HSE06 hybrid DFT gives monoclinic La$_2$ScSb$_3$ (space group C2/m, No. 12) a calculated E$_g$ (with SOC) of 0.00 eV.
r2SCAN+rVV10 gives La6Sn2SbSe3 (space group C2/m) a calculated E$_g$ (with SOC) of 0.00 eV.
r2SCAN meta-GGA predicts that tetragonal PuPt$_2$In$_7$ (space group I4/mmm, No. 139) has a calculated E$_g$ (with SOC) of 0.00 eV. When PuPt2In7 (I4/mmm) is measured, the band gap is 0 eV (a metal, no gap).
r2SCAN meta-GGA gives monoclinic Ca$_2$Ir$_2$GaGe$_3$ (space group Cm, No. 8) a calculated E$_g$ (with SOC) of 0.00 eV.
r2SCAN meta-GGA predicts that NaCl-type americium phosphide has a calculated E$_g$ (with SOC) of 0.00 eV.
HSE06 hybrid DFT predicts that tetragonal Ba$_2$IrNSe (space group P4/mmm, No. 123) has a calculated E$_g$ (with SOC) of 0.00 eV.
r2SCAN meta-GGA gives cubic Pd$_2$AuIn (space group Fm$\bar{3}$m, No. 225) a calculated E$_g$ (with SOC) of 0.00 eV.
r2SCAN meta-GGA predicts that tetragonal CaRh$_4$Sn$_6$ (space group I$\bar{4}$2m, No. 121) has a calculated E$_g$ (with SOC) of 0.00 eV.
r2SCAN meta-GGA predicts that hexagonal Sc$_3$Ag$_3$Au$_2$ (space group P$\bar{6}$2m, No. 189) has a calculated E$_g$ (with SOC) of 0.00 eV.